First-principles data

Formula, Space group, System, Method, Remark, Result, experimental value
orthorhombic In₂AlGaNSb₃, Pmm2, -, PBEsol, doubtful: the cell and its end members may not have kept one structure, energy of mixing from In2Al2NSb3 and In2Ga2NSb3 in the Pmm2 structure 41.20 meV/atom, -
GeHf2Te3, P-3m1, -, r2SCAN, -, lowest optical phonon at the zone centre (negative if imaginary) -37.37 cm⁻¹, -
SrAuSb, P-6m2, -1.6% uniaxial strain along [11-20], HSE06, -, volume 28.2 Å³ per atom, unstrained SrAuSb (P63/mmc): volume 27.40 Å³/atom (diffraction)
In2AlP3, Cm, -, r2SCAN, without LO-TO splitting, top optical phonon 403 cm⁻¹, -
Sr2CaAl3, P4/mmm, -, SevenNet-0 (machine-learned potential), -, shear modulus (Hill average) 8.62 GPa; Young's modulus (Hill average) 23.48 GPa; elastic constant C11 30.06 GPa; elastic constant C12 28.04 GPa; elastic constant C13 24.51 GPa; elastic constant C33 41.73 GPa, -
tetragonal Ir₄RhAl₅, P4/m, -, HSE06, doubtful: it includes the strain energy of another functional's geometry, energy of formation -1.21 eV per atom, -
NaBGeO4, I-4, -, r2SCAN, -, energy of formation -2.22 eV per atom, -
β-lead dioxide, -, +2.4% isotropic strain within the (100) plane, PBEsol, -, lattice constant c 3.495 Å; density 9.236 g/cm³; mean distance to the nearest neighbour 2.166 Å; shortest distance from O to its first shell of neighbours 2.166 Å; longest distance from O to its first shell of neighbours 2.207 Å; strain normal to the (100) plane -3.834 %, "unstrained PbO2 (plattnerite, P42/mnm): density 9.64 g/cm³; unstrained PbO2 (rutile, P42/mnm): a = 4.946, c = 3.379 Å"
hexagonal Cr₂AlB, P6₃/mmc, -, PBEsol+DMFT, -, largest lasting moment of a d shell in the paramagnet 0.321 μB; largest instantaneous moment of a d shell 1.926 μB; mass enhancement of the quasiparticles 1.333, -
Sn2GeSi, P3m1, -0.75% biaxial strain in the (11-20) plane, GFN1-xTB (tight binding), doubtful: this method may have relaxed the cell to another structure than the given one, "energy relative to the unstrained cell -3.083 meV/atom; mean in-plane stress, positive in tension 0.847 GPa", -
c-boron arsenide, -, -3% [001] uniaxial strain, PBEsol, -, volume 13.4 Å³ per atom, unstrained BAs (F-43m): volume 13.63 Å³/atom (diffraction)
InGa4PSb4, I-4, -, PBEsol, -, energy of formation -0.14 eV per atom, -
orthorhombic LiSb₃O₄Cl₂, Amm2, -, AM05, -, volume 16.4 Å³ per atom, -
monoclinic Sc₂InGa₃N₆, Pm, -, SOGGA, -, energy of formation -0.72 eV per atom, -
tetragonal ScTiNbAu, P4mm, -, PET-OMat-S (machine-learned potential), -, shear modulus (Hill average) 28.54 GPa; Young's modulus (Hill average) 78.70 GPa; elastic constant C11 122.8 GPa; elastic constant C12 102.8 GPa; elastic constant C13 95.96 GPa; elastic constant C33 140.3 GPa, -
Sc2InAlN4, R3m, "+2.25% biaxial strain in the (0001) plane, other dimensions held", TASK, -, calculated band gap 1.82 eV, -
tetragonal ordered Cd₀.₇₅Hg₀.₂₅TlCl, I4̄2m, -, r2SCAN+SOC, doubtful: it includes the strain energy of another functional's geometry, energy of mixing from HgTlCl and CdTlCl in the P4/nmm structure -5.779 meV/atom, -
tetragonal Cs₄Li₄PoTe₃, I4mm, -, r2SCAN, -, energy of formation -1.23 eV per atom, -
Zr2Si2TeSe, P4mm, -1% biaxial strain in the (110) plane, HSE06, -, "density of states within about 0.2 eV of the Fermi level 0.093 states/eV per atom; energy relative to the unstrained cell 2.210 meV/atom; mean in-plane stress, positive in tension -1.842 GPa", -
hexagonal TiN (titanium nitride), P6̄2m, with the lattice vectors of TiO, HSE06, -, lowest optical phonon at the zone centre (negative if imaginary) 202.9 cm⁻¹, -
tetragonal In₄GeSb₂Se, I4̄2m, -, r2SCAN+rVV10+SOC, -, calculated band gap 0.00 eV, -
trigonal NiSe₂ (nickel diselenide), P3̄m1, +2.4% isotropic strain within the (0001) plane, r2SCAN+D3(BJ), -, strain normal to the (0001) plane -2.916 %, -
PbWF6, Fm-3m, on the lattice of CaWF6, PBEsol, without LO-TO splitting, top optical phonon 724 cm⁻¹, -
tetragonal ZnBeSe₂, I4̄2d, -, PBEsol, -, mean electronic relative permittivity 6.708; long-wavelength refractive index (mean over directions) 2.590; birefringence (extraordinary less ordinary index) -0.036, -